(100)-oriented Ag5F4Br surface [I4/m], 7.8 Å thick film by BEEF-vdW (remark: doubtful: the cells may differ in a second way, such as a distortion that only some of them made, so their differences needn't come from the stated change) -> ionization potential 5.80 eV
Ga5P3As2 [Imm2] by HISS -> computed band gap 2.34 eV [expt.: GaAs0.4P0.6 (alloy, F-43m): band gap = 2.1 eV (300 K)]
ScHfZr2 [P4/mmm] by r2SCAN -> lattice constant a 4.534 Å, lattice constant c 4.513 Å
AlAu3Ba4 [Pmm2], neutral Ba-site vacancy (V_{Ba}) (site 3 of 4), 32-atom host supercell, chemical potentials taken from the elemental phases by r2SCAN+SOC (remark: doubtful: it includes the strain energy of another functional's geometry) -> formation energy 1.67 eV